Simulation summary

Task: estimate the HSE06@PBE result for Cs3HI2 (space group P4/mmm).
Answer: calculated Eg 3.92 eV

Q: What does DFT (PBE) give for Al4HfZrC5 (space group R3m) (+1.6% biaxial strain in the (0001) plane, other dimensions held)?
A: The calculated Eg is 0.00 eV.

Task: estimate the HSE06@PBE result for W2MoO9 (space group Cmmm) (+1% uniaxial strain along [010]).
Answer: calculated Eg 1.84 eV

Q: What does B3LYP give for wurtzite AlN?
A: The calculated Eg is 6.02 eV.
When AlN (P63mc) is measured, the band gap is 5.9 eV (hexagonal, 293 K).

Q: What does HSE06@PBE give for PAsO4 (space group Pnma) (-0.8% biaxial strain in the (001) plane)?
A: The calculated Eg is 6.36 eV.

Q: What does PBE0@PBE give for ordered W0.5Mo0.5S0.75Te1.25 (space group Pm) (-3.6% biaxial strain in the (001) plane)?
A: The calculated Eg is 1.18 eV.

Q: What does r2SCAN meta-GGA give for Li2SiO3 (space group Cmc2_1)?
A: The calculated Eg is 6.12 eV.

Task: estimate the HSE06 hybrid DFT result for Li7Mn4RhO12 (space group C2).
Answer: calculated Eg 2.08 eV

Task: estimate the LDA (VWN) result for Ga2Al3PSb4 (space group R3m).
Answer: calculated Eg 0.00 eV

Task: estimate the HSE06 hybrid DFT result for MgSiNSb (space group P3m1) (+2% uniaxial strain along [0001]).
Answer: calculated Eg 0.67 eV

Task: estimate the r2SCAN meta-GGA result for MnSiN2 (space group Cm) (-4.5% uniaxial strain along [001]).
Answer: calculated Eg 0.00 eV
Experimentally, unstrained MnSiN2 (Pna21) has a band gap of 3.5 eV (powder, diffuse reflectance).

Task: estimate the HSE06@PBE result for K4ZnP2 (space group R-3m) (+1% biaxial strain in the (0001) plane, other dimensions held).
Answer: calculated Eg 1.63 eV

Task: estimate the DFT (PBEsol) result for RbTlO (space group P4/nmm).
Answer: calculated Eg 0.72 eV

Task: estimate the r2SCAN+rVV10 result for BiVAs2Br2 (space group Pmm2).
Answer: calculated Eg 0.00 eV

Q: What does RPBE give for LiFePO4 (space group I-4)?
A: The calculated Eg is 0.38 eV.

Q: What does HSE06@PBE give for CuPt-ordered GaP0.5As0.5 (+1.5% biaxial strain in the (11-20) plane, other dimensions held)?
A: The calculated Eg is 1.51 eV.
In the lab, unstrained GaP0.5As0.5 (alloy, F-43m) shows a band gap of 2.0 eV (300 K).